First-principles data

Al₃P₂As(010) slab (Imm2, no. 44), slab thickness = 5.9 Å / r2SCAN meta-GGA / valence band maximum below the vacuum level 5.55 eV
γ-gallium monoselenide, 2D slab, thickness 1 layer / PBEsol+D3(BJ) / conduction band minimum below the vacuum level 3.57 eV [experiment: GaSe (phase not stated): electron affinity = 3.35 eV]
Cs₂Rb₂Se₃S₃ (Cm, no. 8) / DFT (PBE) / E_f -0.82 eV/atom
NaNbO₃ (sodium metaniobate) (R3m, no. 160) / MACE-MPA-0 (machine-learned potential) / volume per atom 13.1 Å³ per atom [experiment: NaNbO3 (Pbcm): volume = 11.88 Å³/atom (diffraction)]
In4SeS3 (R3m) / r2SCAN+rVV10 / E_f -0.72 eV/atom
Ga₅AlPAs₂Sb₃ (Pm, no. 6) / DFT (PBE) / E_f -0.24 eV/atom
zinc-blende gallium monoarsenide(110) slab (F4̄3m, no. 216), slab thickness = 10.1 Å / LDA (VWN) / calculated min. direct gap 0.892 eV [experiment: bulk GaAs (F-43m): band gap = 1.42 eV (300 K, bulk)]
NiAs-type VP (P63/mmc), (10-10) surface, 8.0 Å film / DFT (PBEsol) / WF 4.83 eV
CoRhFe₂ (Fm3̄m, no. 225) / MACE-MPA-0 (machine-learned potential) (remark: without LO-TO splitting) / ω_max(Γ) 234 cm-1
Pt₃TiSSe₇ (Pm, no. 6), point defect Br_Se (site 6 of 7), 7.14% Br doping / PBE+D3(BJ) (remark: doubtful) / DOS near EF (about ±0.4 eV) 0.315 states/eV per atom
InB2N3, sheet / DFT (PBE) / conduction band minimum below the vacuum level 1.85 eV
tetragonal strontium titanium trioxide, neutral point defect V_Sr, 30 atoms per supercell / DFT (PBE) (remark: doubtful: the moment doesn't fit the electron count, so bands are partly filled on this k-mesh) / total spin moment ms of the cell 0.722 μ_B / largest atomic spin magnetic moment 0.061 μ_B
InPt₄La (I4̄m2, no. 119), neutral point defect V_La, in-plane strain: +1% biaxial, plane: (001), cell size: 24 atoms, μi = μi(pure element) / PET-OMAD-S (machine-learned potential) / E_form 3.58 eV
Mo2TeS3, sheet / SCAN / valence band maximum below the vacuum level 5.57 eV
chalcopyrite zinc germanium diphosphide(110) slab, slab thickness = 9.7 Å / optB86b-vdW (remark: doubtful: it includes the strain energy of another functional's geometry) / surface formation energy 0.95 J m⁻²
CaGeSi(112̄0) slab (R3m, no. 160), slab thickness = 3.9 Å / PBE+D3(BJ) (remark: doubtful) / valence band maximum below the vacuum level 3.07 eV
ordered GeS₀.₅Te₀.₅(112̄0) slab (R3m, no. 160), slab thickness = 6.0 Å / DFT (PBEsol) / conduction band minimum below the vacuum level 4.23 eV
PtZrSi₂ (Pmn2₁, no. 31), neutral point defect V_Pt, 32 atoms per supercell / DFT (PBEsol) / DOS near EF (about ±0.4 eV) 0.358 states/eV per atom
ordered CoGe₀.₅Si₀.₅(001) slab (P2₁, no. 4), slab thickness = 4.5 Å / DFT (PBE) (remark: doubtful: it includes the strain energy of another functional's geometry) / surface formation energy 1.68 J m⁻²
Nb2CrB2 (P4/mbm), neutral Nb vacancy, 30-atom cell / DFT (PBE) / mean radial displacement of the defect's first coordination shell (positive outward) -0.011 Å / displacement d_max of the most displaced host atom 0.047 Å
ZnTlY₃P₄ (P4̄3m, no. 215) / HSE06@PBE / calculated energy gap 1.46 eV
spinel CdGa2O4 (Fd-3m) / DFT-LDA / volume per atom 11.2 Å³ per atom
ordered Cd₀.₂Zn₀.₈Se(100) slab (I4̄m2, no. 119), slab thickness = 8.0 Å / DFT-LDA / valence band maximum below the vacuum level 5.76 eV
TiCrSe2 (P-3m1) / PET-OMat-S (machine-learned potential) / stiffness matrix element C44 69.18 GPa / Poisson's ratio (Voigt–Reuss–Hill average) 0.235 / speed of sound (longitudinal, polycrystalline) 4.726 km/s / vt (polycrystal) 2.783 km/s / Debye temperature from elastic wave velocities 350.7 K